Antimony at the beryllium position in wurtzite-derived BeN2Si (1 out of 8) was studied in DD-r²SCANH (remark: doubtful: differences from other cells or methods may come from unequal k-meshes, smearings or other settings), where its maximum local spin moment equals 0.192 μB.
BFe in #63 was studied in DFT-LDA (remark: doubtful: the result may owe much to the strain of another method's geometry), where its maximum local spin moment equals 1.688 μB. In the lab, BFe (Pnma) shows an ordered moment of 1.1 μB (for Fe, 4 K, magnetisation).
Within DFT (PBEsol), manganese at the iron position in filled skutterudite EuFe4Sb12 (1 out of 8) (remark: not the ground state) is found to have a maximum local spin moment of 6.815 μB.
Within GAM, Cl6HgK2Mn(110) in #2 (film 3.6 angstroms in thickness) (remark: not the ground state) is found to have a maximum local spin moment of 4.515 μB.
Within BEEF-vdW, a neutral missing gallium atom (site 1 of 6) in As2Ga6P3Sb in #6 (24-atom simulation cell) is found to have a maximum local spin moment of 0.149 μB.
BCo6Ta2 in #225 was studied in HISS, where its maximum local spin moment equals 1.104 μB.
Within PBEsol+U, the (11-20) surface plane of heterogenite (CoHO2) in #166 (film 11.4 angstroms in thickness) is found to have a maximum local spin moment of 3.105 μB.
P substituting for O (4-fold site) in Ba4Ta2O9 in P63/m (1 in 18) was studied in HSE06 hybrid DFT (remark: doubtful: differences from other cells or methods may come from unequal k-meshes, smearings or other settings), where its maximum local spin moment equals 0.513 μB.
A neutral missing rubidium atom in ClKORb2 in #63 (30-atom simulation cell) was studied in Hartree-Fock (remark: doubtful: the run may have ended in a false, metastable or unconverged electronic or spin state), where its maximum local spin moment equals 0.898 μB.
Within r2SCAN meta-GGA, zinc at the indium position in 3R-AgInO2 (1 out of 7) is found to have a maximum local spin moment of 0.074 μB.
Cobalt at the iron position in Cs2F6FeRb in #225 (1 out of 4) was studied in r2SCAN meta-GGA, where its maximum local spin moment equals 4.264 μB.
Within r2SCAN meta-GGA, NiO3Se(100) in #62 (film 11.7 angstroms in thickness) (remark: not the ground state) is found to have a maximum local spin moment of 1.708 μB.
RaMn2O3 in C2/m was studied in r2SCAN meta-GGA, where its maximum local spin moment equals 4.133 μB.
Within DFT-LDA, BaBiO6Rh(11-20) in #149 (film 5.4 angstroms in thickness) is found to have a maximum local spin moment of 0.001 μB.
Within r2SCAN meta-GGA, Fe2O6PbSn in #31 (remark: not the ground state) is found to have a maximum local spin moment of 4.125 μB.
IrO4Rb4(010) in #12 (film 9.7 angstroms in thickness) was studied in r2SCAN meta-GGA (remark: doubtful: two programs disagree under PBEsol), where its maximum local spin moment equals 1.358 μB.
melilite-type CoK2O7V2 was studied in DFT (PBEsol), where its maximum local spin moment equals 2.356 μB.
Br4Cl2ReTl2(110) in #12 (film 17.2 angstroms in thickness) was studied in DFT (PBEsol) (remark: not the ground state), where its maximum local spin moment equals 1.859 μB.
Vanadium at the tantalum position in Pt2Se6Ta in #164 (1 out of 4) was studied in HSE03, where its maximum local spin moment equals 2.442 μB.
Within r2SCAN meta-GGA, the (11-20) surface of Sr2CoCuP2 in P-6m2 (5.9 Å film) is found to have a maximum local spin moment of 1.820 μB.
Cs2KMoBr4Cl2 in I4/mmm was studied in optPBE-vdW, where its maximum local spin moment equals 2.446 μB.
Within r2SCAN meta-GGA, Cu2MgO14P4Zn in #5 (remark: doubtful: two programs disagree under PBEsol) is found to have a maximum local spin moment of 0.736 μB and an energy relative to the composition-weighted average of CuZnP2O7 and CuMgP2O7 in their C2/c forms of -1.272 meV atom⁻¹.
Within r²SCAN+D3(BJ)-ATM, the (001) surface of Al2VO5 in Cmcm (4.8 Å film) is found to have a maximum local spin moment of 0.774 μB.
A sheet of CrAlSe3 in Cmc21 (2 layers) was studied in HSE06 hybrid DFT, where its maximum local spin moment equals 3.177 μB.
Within DFT (PBEsol), Ca3FeO6Rh in #167 is found to have a maximum local spin moment of 3.764 μB.
FeIO6Sr(11-20) in #149 (film 7.8 angstroms in thickness) was studied in r2SCAN meta-GGA (remark: not the ground state; doubtful: two programs disagree under PBEsol), where its maximum local spin moment equals 2.883 μB.
Co3MgMnO8 in #5 was studied in N12, where its maximum local spin moment equals 2.592 μB.
Within HSE06 hybrid DFT, hydrogen at the oxygen position (site 7 of 7) in Mo2O9Zn3 in #11 (1 out of 18) (remark: doubtful: two programs disagree under PBEsol) is found to have a maximum local spin moment of 0.462 μB.
BaF6Mn in #166 was studied in DFT (PBEsol), where its maximum local spin moment equals 2.688 μB, its magnetocrystalline anisotropy energy E_MCA (positive favors an easy axis) equals -0.009 meV atom⁻¹, its MAE per unit volume (positive for easy-axis anisotropy) equals -0.113 MJ/m³ and its mL (most magnetic element) equals -0.022 μB.
Fe2HfO6Pb in #38 was studied in PBEsol+SOC (remark: not the ground state), where its maximum local spin moment equals 3.886 μB and its magnitude of the largest atomic orbital magnetic moment equals 0.016 μB.
Ta2VO6 in P-31m was studied in WC, where its maximum local spin moment equals 2.377 μB.
A neutral Y vacancy in Y2CI2 in P-3m1 (45-atom cell) was studied in TPSSh (remark: doubtful: differences from other cells or methods may come from unequal k-meshes, smearings or other settings), where its maximum local spin moment equals 0.251 μB.